{"compound": "orthorhombic MgCd2Hg2Te5", "space_group": "Imm2, No. 44", "method": "r2SCAN", "enthalpy of formation [eV/atom]": -0.51}
{"compound": "rhombohedral Y4C2Te", "space_group": "R-3m, No. 166", "method": "vdW-DF3-opt1", "remark": "doubtful: it includes the strain energy of another functional's geometry", "enthalpy of formation [eV/atom]": -0.69}
{"compound": "Mn2Co2Ni5", "space_group": "C2/m", "method": "LAK", "remark": "doubtful: it includes the strain energy of another functional's geometry", "enthalpy of formation [eV/atom]": -0.10}
{"compound": "Ca4IrRh2PtSi4", "space_group": "Pm", "method": "PBEsol", "enthalpy of formation [eV/atom]": -0.85}
{"compound": "Fe2Pd4Se3S", "space_group": "Cm", "method": "HSE06", "remark": "doubtful: it includes the strain energy of another functional's geometry", "enthalpy of formation [eV/atom]": -0.08}
{"compound": "BiGaSnTe", "space_group": "R3m", "method": "r2SCAN", "remark": "doubtful: it includes the strain energy of another functional's geometry", "enthalpy of formation [eV/atom]": -0.15}
{"compound": "tetragonal Ti4IrRh", "space_group": "P4/mmm, No. 123", "method": "r2SCAN", "enthalpy of formation [eV/atom]": -0.73}
{"compound": "orthorhombic Mg2MnSe3", "space_group": "Imm2, No. 44", "method": "PET-OMat-S+D3(BJ) (machine-learned potential)", "remark": "not the ground state", "enthalpy of formation [eV/atom]": -0.95}
{"compound": "monoclinic Hf3TiS3Se5", "space_group": "Pm, No. 6", "system": "sheet, 1L", "method": "r2SCAN+rVV10", "enthalpy of formation [eV/atom]": -1.53}
{"compound": "UN2", "space_group": "Fm-3m", "method": "PBEsol", "enthalpy of formation [eV/atom]": -1.44}
{"compound": "monoclinic Y2CuAl3", "space_group": "Cm, No. 8", "method": "LDA", "remark": "doubtful: it includes the strain energy of another functional's geometry", "enthalpy of formation [eV/atom]": -0.47}
{"compound": "U2Pt2In", "space_group": "P4/mbm", "method": "r2SCAN", "remark": "not the ground state; doubtful: it includes the strain energy of another functional's geometry", "enthalpy of formation [eV/atom]": -0.77}
{"compound": "tetragonal V3S2", "space_group": "I4/mmm, No. 139", "method": "r2SCAN+D3(BJ)", "enthalpy of formation [eV/atom]": -0.88}
{"compound": "hexagonal La3ZnAl3Si2", "space_group": "P-62m, No. 189", "method": "r2SCAN", "enthalpy of formation [eV/atom]": -0.58}
{"compound": "W6Nb3Mo3Pt4", "space_group": "Fmm2", "method": "PET-OMAD-S (machine-learned potential)", "enthalpy of formation [eV/atom]": -0.08}
{"compound": "MoTe2", "space_group": "P21/m", "experiment": "formation enthalpy = -84 kJ/mol (powder, 298.15 K, quoted from O'Hare and Hope)", "method": "r2SCAN+D3(BJ)", "enthalpy of formation [eV/atom]": -0.28}
{"compound": "CuAu-ordered CuInS2", "space_group": "P-4m2", "experiment": "CuInS2 (I-42d): formation enthalpy = -221.7 kJ/mol", "method": "LDA", "enthalpy of formation [eV/atom]": -0.63}
{"compound": "orthorhombic Re6Fe6AlGa3", "space_group": "Fmm2, No. 42", "method": "PET-OMat-S (machine-learned potential)", "enthalpy of formation [eV/atom]": 0.11}
{"compound": "monoclinic Mg2Co3O8", "space_group": "C2/m, No. 12", "method": "PBEsol", "enthalpy of formation [eV/atom]": -1.59}
{"compound": "orthorhombic Hf4NbMoC6", "space_group": "Amm2, No. 38", "method": "HSE06", "enthalpy of formation [eV/atom]": -0.59}
{"compound": "monoclinic Sc2PtSn", "space_group": "P2_1/m, No. 11", "method": "PET-MAD-S 1.6 (machine-learned potential)", "enthalpy of formation [eV/atom]": -1.04}
{"compound": "monoclinic ScTeSe4", "space_group": "C2/m, No. 12", "system": "sheet, 1L", "method": "rVV10", "enthalpy of formation [eV/atom]": -0.48}
{"compound": "triclinic PtSi4P4", "space_group": "P1, No. 1", "method": "LDA", "enthalpy of formation [eV/atom]": -0.30}
{"compound": "tetragonal HfPd2Cu", "space_group": "I4/mmm, No. 139", "method": "vdW-DF3-opt1", "remark": "doubtful: it includes the strain energy of another functional's geometry", "enthalpy of formation [eV/atom]": -0.67}